Calculated properties

[r2SCAN] Rb2SeCl4IBr (space group I4mm): mean atomic volume = 32.0 Å3/atom
[PBEsol] trigonal In6PN4Sb (space group P3m1, trigonal): K0 = 64 GPa
[PBEsol] tetragonal OsBeGe (space group I4mm, tetragonal): mean atomic volume = 12.0 Å3/atom
[SCAN] tetragonal Al3Ru4W (space group P4/mmm, tetragonal): density of states within about 0.2 eV of the Fermi energy = 0.291 states/eV per atom
[r2SCAN] tetragonal AlGa2Hf (space group I4/mmm, tetragonal), constrained to the TaGa2Al lattice: basal-plane resistivity due to electron-phonon scattering at 300 K = 9.741 micro-ohm cm, phonon contribution to the c-axis resistivity at 300 K = 9.452 micro-ohm cm, λep = 0.237, electron mean free path λ (300 K) = 16.02 nm
[r2SCAN] triclinic Ga4Pb3MgO10 (space group P1, triclinic): formation energy from the elements = -1.81 eV/atom
[r2SCAN] BaSr3AsSbBr2 (space group Pm): avg. distance from Sr to its 6 NNs = 3.312 Å, avg. distance from Ba to its 6 NNs = 3.406 Å
[PBEsol] tetragonal AgAuZr2 (space group P4mm, tetragonal): K0 = 133 GPa
[HSE06] rhombohedral ordered Cd0.75Zn0.25Se (space group R3m, rhombohedral), at 4 GPa: mean atomic volume = 25.7 Å3/atom
[PBEsol] orthorhombic Sn3Fe3Ru3TiHf2 (space group Imm2, orthorhombic): Debye temperature (elastic) = 418.0 K
[PBEsol] rhombohedral AgB (space group R-3m, rhombohedral) (remark: doubtful): average Fermi velocity = 7.595 10⁵ m/s
[PET-OMAD-S (machine-learned potential)] RbAlPH (space group P63mc), -3% biaxial strain in the (0001) plane (remark: without LO-TO splitting): maximum zone-center phonon frequency (no LO-TO splitting) = 1661 cm-1
[r2SCAN] In4PAs3 (space group Pm): K0 = 60 GPa
[HSE06] monoclinic Al3InAs2Sb2 (space group Cm, monoclinic): mean atomic volume = 27.3 Å3/atom
[rSCAN] cubic perovskite FeCaO3 (space group Pm-3m, cubic): density of states within about 0.2 eV of the Fermi energy = 0.181 states/eV per atom, spin polarization near the Fermi level = -14.49 %, maximum local spin moment = 3.132 μ_B; vs measured: FeCaO3 (Pnma): ordered moment = 3.5 μB (for Fe, the larger of two Fe moments, in a spiral model, at 15 K, by neutron diffraction, on a powder)
[r2SCAN] tetragonal W3Ta2Ti (space group P4/mmm, tetragonal): basal-plane resistivity due to electron-phonon scattering at 300 K = 12.95 micro-ohm cm, phonon contribution to the c-axis resistivity at 300 K = 16.39 micro-ohm cm, λep = 0.723, electron mean free path λ (300 K) = 4.890 nm